## PtAu$_{2}$Cu$_{3}$ (C2/m), point defect Pt$_{Au}^{0}$ (site 2 of 3), 36 atoms per supercell
r²SCAN results
density of states within about 0.4 eV of the Fermi energy: 0.296 states/eV per atom

## Rh$_{5}$AgIn$_{4}$(110) surface (P4/mmm), slab thickness = 9.0 Å
PET-MAD-S 1.6 (machine-learned potential) results
surface energy per unit area: 1.38 J/m2

## quadruple perovskite CaCu$_{3}$Mn$_{4}$O$_{12}$ (Im$\bar{3}$), point defect V$_{O}^{0}$, relative to the pure elements, supercell of 40 atoms
r²SCAN results
remark: doubtful: the cells may be in different spin or electronic states, so their differences needn't come from the stated change
E$_{f}$: 2.83 eV

## TiCo$_{2}$P$_{2}$(11$\bar{2}$0) surface (P$\bar{3}$m1), slab thickness = 3.6 Å
BEEF-vdW results
remark: doubtful
E$_{vac}$ − E$_{F}$: 4.87 eV

## ordered ZnS$_{0.25}$Te$_{0.75}$ (Amm2), point defect V$_{S}^{0}$, 32 atoms per supercell
PBEsol results
computed widest DOS gap near the Fermi level E$_{F}$: 0.931 eV
computed energy gap between occupied and unoccupied states: 0.931 eV

## PbSe$_{2}$ (I4/mcm), point defect Sb$_{Pb}$, 1 of 8 replaced
r²SCAN results
a: 6.502 angstrom
c-axis lattice parameter: 7.669 angstrom
⟨d$_{NN}$⟩ (dopant site, 8-fold coordination): 3.098 angstrom
change in cell volume per atom: -0.979 %

## Y$_{2}$Nb$_{2}$C$_{3}$(001) surface (C2/m), slab thickness = 10.9 Å
HSE06 results
E$_{vac}$ − E$_{F}$: 3.69 eV

## ordered In$_{0.5}$Al$_{0.5}$Cl$_{3}$ (C2), 2D form, 1-layer-thick film
HISS results
electron affinity (EA): 3.37 eV

## SrNiAgGe (P4/nmm)
PET-OMat-S (machine-learned potential) results
bulk modulus: 46 GPa

## Mg$_{2}$VI$_{6}$ (C2/m), 2D form, 2 ML
r2SCAN+rVV10 results
cleavage energy: 0.21 J/m2

## RuCuO$_{4}$ (Pnc2), point defect Ti$_{Ru}$, 1 of 4 replaced
HISS results
largest local magnetic moment (spin contribution): 1.729 μ_B

## LuAuIn (P31m), point defect Cd$_{Au}$ (next to 3 In and 6 Lu), 1 of 9 replaced
optPBE-vdW results
remark: doubtful: it includes the strain energy of another functional's geometry
substitution energy: 1.32 eV

## TiSnPt$_{2}$Se$_{8}$ (P3m1), point defect Ga$_{Sn}$, 1 of 4 replaced
GFN1-xTB (tight binding) results
remark: doubtful: it relaxed to a cell whose proportions differ from the given one's by over 8%
density of states within about 0.4 eV of the Fermi energy: 0.781 states/eV per atom

## CdZn3O4 (Pmn21), Cu substituting for Cd, 1 in 4
PBEsol results
net spin magnetic moment per cell: 1.016 μ_B
largest local magnetic moment (spin contribution): 0.552 μ_B

## Pt$_{4}$Se$_{3}$SO$_{16}$ (Imm2)
PBEsol results
remark: doubtful: the cell and its end members may not have kept one structure
energy relative to the composition-weighted average of PtSeO$_{4}$ and PtSO$_{4}$ in their Cmcm forms: 3.161 meV atom⁻¹

## Ru$_{8}$CoRhNi$_{6}$ (Cm)
r²SCAN results
Rh–neighbour distance averaged over the 12 closest atoms: 2.616 angstrom
Co–neighbour distance averaged over the 12 closest atoms: 2.602 angstrom

## Ag2CdSiS4 (Pmn21)
r²SCAN results
onset energy of strong light absorption (abs. coeff. 10/μm): 3.318 eV
589 nm reflectivity: 20.64 %
real part of the complex refractive index at 589 nm: 2.662
k (589 nm): 0.086
real part of the complex refractive index at 193 nm: 2.283
k (193 nm): 1.598

## scheelite-type CaMoO$_{4}$, point defect Cr$_{Ca}$, 1 of 4 replaced
r2SCAN+rVV10 results
remark: doubtful
computed widest DOS gap near the Fermi level E$_{F}$: 1.252 eV
measured: undoped CaMoO4 (tetragonal scheelite, I41/a): band gap 4.5 eV (single crystal, optical absorption)

## Mg$_{2}$Pb$_{3}$S$_{3}$Se$_{2}$ (Cm), point defect V$_{S}^{0}$ (site 1 of 3), 30 atoms per supercell
r²SCAN results
mean radial shift ⟨Δr⟩ of the defect's first neighbours (negative if inward): 0.029 angstrom
greatest distance moved by any host atom: 0.285 angstrom

## RbKMg$_{2}$Bi$_{2}$ (P4mm), point defect V$_{Mg}^{0}$, 24 atoms per supercell
LC-ωPBE results
remark: doubtful: the moment doesn't fit the electron count, so bands are partly filled on this k-mesh
computed widest DOS gap near the Fermi level E$_{F}$: 0.490 eV
computed energy gap between occupied and unoccupied states: 0.000 eV
net spin magnetic moment per cell: 1 μ_B
largest local magnetic moment (spin contribution): 0.262 μ_B

## NbRh$_{5}$In$_{4}$ (P4/mmm)
MACE-MPA-0 (machine-learned potential) results
remark: without LO-TO splitting
maximum zone-center phonon frequency (no LO-TO splitting): 176 1/cm

## TiCu$_{4}$ZnAl$_{2}$ (P4/mmm), point defect Au$_{Zn}$, 1 of 4 replaced
SG4 results
remark: doubtful: it includes the strain energy of another functional's geometry
substitution energy: 0.08 eV

## Hf$_{2}$Mn$_{3}$Ge$_{4}$ (Fmmm)
LDA results
computed electronic band gap: 0.00 eV

## GeSi$_{8}$C (R3m)
HSE06 results
density of states within about 0.4 eV of the Fermi energy: 0.029 states/eV per atom

## Y$_{2}$IrSi$_{2}$, (100)-oriented film, approximately 13 Å thick, indexed in the unit cell of the ordered structure
HISS+SOC results
density of states within about 0.2 eV of the Fermi energy: 0.417 states/eV per atom

## NaLiMgTe$_{2}$ (Cm)
PBEsol results
hole effective mass (harmonic mean over directions): 0.604 m₀
isotropic shear modulus μ (Hill approximation): 13.05 GPa
modulus of elasticity (Hill average): 33.28 GPa
Poisson's ratio (Voigt–Reuss–Hill average): 0.276
isotropic aggregate V$_{P}$: 3.358 km/s
transverse elastic wave velocity in the polycrystal: 1.869 km/s

## Mn$_{2}$CoAl$_{2}$B$_{2}$(100) surface (Cmmm), slab thickness = 7.1 Å
r²SCAN results
mean distance to the closest neighbouring atom: 2.111 angstrom
slab thickness between the outermost nuclei: 6.106 angstrom
shortest interatomic distance: 1.748 angstrom

## MoAl(001) surface (Fd$\bar{3}$m), slab thickness = 4.6 Å
PBEsol results
density of states within about 0.2 eV of the Fermi energy: 1.011 states/eV per atom

## HfO6Pb2Ru (I4/m, tetragonal), (100)-oriented surface, 5.6 Å thick layer
r²SCAN results
remark: doubtful: the run may have ended in a false, metastable or unconverged electronic or spin state
computed min. direct gap: 0.485 eV

## Y$_{3}$Zn$_{2}$Ga, (110)-oriented film, ca. 8 Å thick, outermost gallium exchanged for aluminum
r²SCAN results
computed electronic band gap: 0.00 eV

## MgZn$_{7}$SeTe$_{7}$ (Pmm2)
PET-OMat-S (machine-learned potential) results
average volume per atom: 29.3 Å³ per atom

## La$_{3}$Y$_{2}$Se$_{6}$ (C2/m), point defect Te$_{Se}$ (next to 3 Y), 1 of 18 replaced
PET-OMAD-S (machine-learned potential) results
remark: doubtful: it includes the strain energy of another functional's geometry
substitution energy: 0.78 eV